Computed values

According to hybrid DFT (HSE06), cubic Sr4Ga6O12S (space group No. 217) (at the lattice parameters of Sr4Al6O12S) has a calculated bandgap energy of 4.2 eV.

According to mBEEF, hexagonal Mg4Pt2GaSn (space group No. 187) has a volume of 18 A^3/atom.

According to DD-RSH-CAM, orthorhombic POI3 (space group No. 31) (uniaxial [001] strain of +1.5%) (remark: doubtful: the differences between the cells may be largely numerical noise or rounding) has a calculated bandgap energy of 4.4 eV.

At the r²SCAN+rVV10 level, C3H3BrN2O3 (space group P21/m) (+0.5% biaxial strain in the (001) plane) (remark: doubtful) shows a reciprocal of the direction-averaged inverse hole effective mass of 2.716 m0.

At the DFT (r2SCAN) level, tetragonal V2Sn (space group No. 139) ((001)-plane biaxial strain: +4.5%, cell clamped out of plane) shows an electronic DOS in a window of about ±0.2 eV centered on the Fermi energy of 0.646 states/eV per atom, an average Fermi velocity of 3.180 10⁵ m/s, an energy difference ΔE with respect to the unstrained lattice of 64.16 meV per atom and an average in-plane normal stress (+ tensile, − compressive) of 13.18 GPa.

At the hybrid DFT (HSE06) level, monoclinic K2Ti4O9 (space group No. 12) (pressure: 4 GPa) shows a m_e* of 2.35 m0.

At the WC level, tetragonal PuGa (space group No. 139) shows an electronic DOS in a window of about ±0.2 eV centered on the Fermi energy of 2.213 states/eV per atom, a spin polarisation in the vicinity of the Fermi level of 80.44 % and a maximum site-projected spin moment of 4.901 μ_B.

According to HSE06+D3, XeCl2 (space group I4/mmm) has a volume of 51 A^3/atom.

According to PET-OMAD-S (machine-learned potential), SrZrO3 (space group Pnma) (+2.4% uniaxial strain along [100]) has a volume of 14 A^3/atom. When unstrained SrZrO3 (Pnma) is measured, the volume is 13.79 Å³/atom (diffraction).

According to DFT (r2SCAN), orthorhombic MgCu2O3 (space group No. 65) has an electronic DOS in a window of about ±0.2 eV centered on the Fermi energy of 0.365 states/eV per atom.

According to DFT (r2SCAN), trigonal ordered Si0.25Ge0.75 (space group No. 156) (biaxially strained by +3% in the (0001) plane) has an ε_⊥ (normal to the (0001) plane) of -0.829 %.

According to WC, rhombohedral RbFeF6 (space group No. 166) (FM configuration) has a maximum site-projected spin moment of 2.349 μ_B.

According to DFT (PBEsol), orthorhombic ordered In0.8Al0.2As0.1P0.1Sb0.8 (space group No. 21) has a heat of formation of -0.1 eV/atom.

At the AM05 level, cubic PdAgZnAl (space group No. 215) shows an electronic DOS in a window of about ±0.4 eV centered on the Fermi energy of 0.285 states/eV per atom.

According to r²SCAN+rVV10, SnSi4C3Ge2 (space group Imm2) (+1% biaxial strain in the (100) plane) has a calculated bandgap energy of 0.0 eV.

At the hybrid DFT (HSE06) level, hexagonal SrPdO3 (space group No. 194) (at the lattice parameters of SrNiO3) shows a calculated bandgap energy of 2.8 eV.